Computed values

Within PBEsol, a sheet of InS (+3.2% uniaxial strain in its plane, at right angles to a shortest lattice vector, other dimensions held) is found to have an ionization potential of 6.28 eV.
In4Ga3As7 (space group #160) (R3m order with 29% unlike pairs) was studied in SevenNet-l3i5 (machine-learned potential), where its volume equals 27.1 Å³/atom.
Within PBE, HfNF (space group #2) (+2% biaxial strain in the (001) plane) is found to have a lattice constant a of 5.685 Å, a lattice constant b of 5.725 Å, a lattice constant c of 5.739 Å, a density of 8.293 g/cm³, a mean distance to the nearest neighbour of 2.080 Å and a shortest distance from F to its first shell of neighbours of 2.107 Å.
Hg2Nb2O7 (space group Fd-3m) (+0.5% biaxial strain in the (001) plane) was studied in MACE-MPA-0 (machine-learned potential), where its energy relative to the unstrained cell equals 0.429 meV/atom and its mean in-plane stress, positive in tension equals 0.991 GPa.
WSnTe4 (space group P3m1) was studied in rVV10, where its volume equals 30.5 Å³/atom.
SnSi4Ge5 (space group I-4m2) (-1% uniaxial strain along [001]) was studied in PBE, where its volume equals 23.4 Å³/atom.
Within LDA (VWN), VAsF (space group #156) is found to have a density of states within about 0.2 eV of the Fermi level of 0.623 states/eV per atom.
Within PBE+D3(BJ), a two-dimensional crystal of Sb2Se3 (remark: doubtful) is found to have a hole mass (harmonic mean over directions) of 0.603 m_e.
Within PBE, TiGe (space group F-43m) is found to have a calculated band gap of 0.24 eV.
Within SCAN, GaP (space group R-3m) (remark: doubtful: it includes the strain energy of another functional's geometry) is found to have a formation energy of -0.31 eV/atom. In the lab, GaP (F-43m) shows a formation enthalpy of -100 kJ/mol (298 K, thermochemical tables).
Within MACE-MPA-0 (machine-learned potential), Co3Ag (space group #47) is found to have a shear modulus (Hill average) of 56.79 GPa, a Young's modulus (Hill average) of 150.9 GPa, a Poisson's ratio (Hill average) of 0.329, a longitudinal speed of sound in a polycrystal of 4.933 km/s, a transverse speed of sound in a polycrystal of 2.492 km/s and an elastic Debye temperature of 354.4 K.
Within PBE+U, Ba2NiOF5 (space group #15) is found to have a formation energy of -3.17 eV/atom.
Hg2WO4 (space group #139) was studied in PBE, where its calculated band gap equals 0.00 eV.
Within rSCAN, a two-dimensional crystal of HfSSe (remark: without LO-TO splitting) is found to have a highest zone-center phonon of 314 cm-1.
Fe4HgPb (space group #187) (on the lattice of Ru4HgPb) was studied in LDA (remark: doubtful), where its magnetic moment equals 1.75 μB/atom.
Within r²SCAN, K2MgCrF6 (space group #139) (at 5 GPa) is found to have a magnetic moment of 0.40 μB/atom.
NbW2MoSe8 (space group #25) (-3.6% uniaxial strain along [001]) was studied in PBE+D3(BJ), where its longest distance from W to its first shell of neighbours equals 2.544 Å and its mean transverse strain equals 0.704 %.
Li4Mg2PbSn (space group #166) (+1.5% uniaxial strain along [0001]) was studied in PBE, where its mean transverse strain equals -0.062 %.
Within PET-MAD-S 1.6 (machine-learned potential), NbWSi4 (space group #22) is found to have a formation energy of -0.37 eV/atom.
β-Sn3N4 (space group #176) (+2% uniaxial strain along [0001], other dimensions held) was studied in PBEsol, where its energy relative to the unstrained cell equals 4.891 meV/atom and its uniaxial stress, positive in tension equals 4.837 GPa.
CsPbI3 (space group #127) (+2% biaxial strain in the (001) plane) was studied in PBE0@PBE, where its calculated band gap equals 2.94 eV.
Within PBE, Fe3SnGe (space group #160) (-0.75% biaxial strain in the (0001) plane) is found to have a magnetic moment of 1.18 μB/atom.
Sn3S2Se4 (space group #12) was studied in HSE06, where its calculated band gap equals 1.32 eV.
A two-dimensional crystal of PbO (on the lattice of SnO) was studied in PBEsol (remark: doubtful: it relaxed to a cell whose proportions differ from the given one's by over 8%), where its electron affinity equals 2.64 eV.